DFT results

Mg<sub>2</sub>NOSc<sub>6</sub> (space group Fm-3m) by HSE (remark: without LO-TO splitting) → highest zone-center phonon 441 cm⁻¹
Ru<sub>3</sub>V<sub>2</sub>Zn (space group P4/mmm), -2.4% uniaxial strain along [001], other dimensions held by GGA-PBEsol (remark: without LO-TO splitting) → highest zone-center phonon 289 cm⁻¹
Pt<sub>2</sub>S<sub>4</sub>Se<sub>2</sub>Sn (space group P3m1) by r²SCAN+D3(BJ) (remark: without LO-TO splitting) → highest zone-center phonon 345 cm⁻¹
CdGa4Bi4Te (space group R3m), -1.5% biaxial strain in the (11-20) plane by r²SCAN (remark: without LO-TO splitting) → highest zone-center phonon 199 cm⁻¹
RbK2InCl4 (space group P2/m), +1.5% biaxial strain in the (001) plane by GGA-PBEsol (remark: without LO-TO splitting) → highest zone-center phonon 144 cm⁻¹
BaSrZn<sub>4</sub> (space group Imm2) by GGA-PBEsol (remark: without LO-TO splitting) → highest zone-center phonon 139 cm⁻¹
MoTa<sub>2</sub>W<sub>2</sub> (space group I4mm), +2% uniaxial strain along [100] by GGA-PBEsol (remark: without LO-TO splitting) → highest zone-center phonon 245 cm⁻¹
AsNTi<sub>2</sub> (space group R3m) by GGA-PBEsol (remark: without LO-TO splitting) → highest zone-center phonon 554 cm⁻¹
C<sub>2</sub>GaGeW<sub>4</sub> (space group P-6m2) by PET-OMat-S (machine-learned potential) (remark: without LO-TO splitting) → highest zone-center phonon 585 cm⁻¹
AlLiPdTi (space group F-43m) by PET-MAD-S 1.6+D3(BJ) (machine-learned potential) (remark: without LO-TO splitting) → highest zone-center phonon 435 cm⁻¹
Ag<sub>3</sub>Cl<sub>5</sub>Fr<sub>2</sub> (space group C2/m), on the lattice of Fr2Na3Cl5 by r²SCAN (remark: without LO-TO splitting) → highest zone-center phonon 179 cm⁻¹
AuGaIn<sub>2</sub>O<sub>6</sub> (space group P-1), on the lattice of ScIn2AuO6 by GGA-PBEsol (remark: without LO-TO splitting) → highest zone-center phonon 618 cm⁻¹
CCaFO<sub>3</sub>Rb (space group P-6m2), on the lattice of RbSrCO3F by LDA (remark: without LO-TO splitting) → highest zone-center phonon 1460 cm⁻¹
CuAl4GaO8 (space group R3m) by HSE (remark: without LO-TO splitting) → highest zone-center phonon 807 cm⁻¹
CoFe<sub>2</sub>Ir<sub>6</sub> (space group P-31m), +3% biaxial strain in the (0001) plane by PET-OMat-S (machine-learned potential) (remark: without LO-TO splitting) → highest zone-center phonon 275 cm⁻¹
Ca3SnF2 (space group Cmcm), +0.8% biaxial strain in the (001) plane by GGA-PBEsol (remark: without LO-TO splitting) → highest zone-center phonon 399 cm⁻¹
AuIrNiTa (space group I-4m2) by GGA-PBEsol (remark: without LO-TO splitting) → highest zone-center phonon 194 cm⁻¹
MoPt<sub>2</sub> (space group Immm), +1.6% biaxial strain in the (100) plane by PET-OMat-S (machine-learned potential) (remark: without LO-TO splitting) → highest zone-center phonon 169 cm⁻¹
IrMo<sub>2</sub>Rh (space group P4/mmm), +0.8% biaxial strain in the (001) plane by HSE (remark: without LO-TO splitting) → highest zone-center phonon 205 cm⁻¹
Ag<sub>2</sub>Br<sub>6</sub>Ru (space group R-3) by rVV10 (remark: without LO-TO splitting) → highest zone-center phonon 210 cm⁻¹
Ti4SiCN2 (space group Pmm2) by PET-OMat-S (machine-learned potential) (remark: without LO-TO splitting) → highest zone-center phonon 665 cm⁻¹
2H-Se<sub>2</sub>W, -3% uniaxial strain along [11-20] by rev-vdW-DF2 (remark: without LO-TO splitting) → highest zone-center phonon 303 cm⁻¹; vs experiment: unstrained Se2W (P63/mmc): highest zone-centre phonon = 310 cm⁻¹ (resonant Raman scattering)
In4GaAs5 (space group Imm2) by PET-OMAD-S+D3(BJ) (machine-learned potential) (remark: without LO-TO splitting) → highest zone-center phonon 250 cm⁻¹; vs experiment: In0.8Ga0.2As (alloy, F-43m): highest zone-centre phonon = 250 cm⁻¹ (far-infrared reflectivity)
Cl<sub>3</sub>HRb<sub>4</sub> (space group Cmmm), at 2 GPa by GGA-PBEsol (remark: without LO-TO splitting) → highest zone-center phonon 546 cm⁻¹
CaCu<sub>2</sub>Se<sub>4</sub>Si (space group I-42m), on the lattice of CaCu2SiS4 by r²SCAN+D4 (remark: without LO-TO splitting) → highest zone-center phonon 492 cm⁻¹
F<sub>4</sub>Fr<sub>2</sub>H<sub>2</sub>InK (space group I4/mmm), on the lattice of Fr2KBiH2F4 by GGA-PBEsol (remark: without LO-TO splitting) → highest zone-center phonon 1515 cm⁻¹
Au<sub>2</sub>RhSc (space group P4/mmm), -1.5% uniaxial strain along [110] by GGA-PBEsol (remark: without LO-TO splitting) → highest zone-center phonon 230 cm⁻¹
Au<sub>4</sub>HfMn (space group C2/m), +4.5% shear strain between [010] and [100] by r²SCAN (remark: without LO-TO splitting) → highest zone-center phonon 191 cm⁻¹
Ca<sub>5</sub>O<sub>6</sub>V (space group C2/m), +1% uniaxial strain along [010] by r²SCAN (remark: not the ground state; without LO-TO splitting) → highest zone-center phonon 488 cm⁻¹
W3Te4 (space group P63/m), -3% uniaxial strain along [1-100] by PET-OMat-S (machine-learned potential) (remark: without LO-TO splitting) → highest zone-center phonon 201 cm⁻¹
B2 AlRh by HSE (remark: without LO-TO splitting) → highest zone-center phonon 284 cm⁻¹
Ta5Rh2 (space group I4/mmm) by HSE (remark: without LO-TO splitting) → highest zone-center phonon 208 cm⁻¹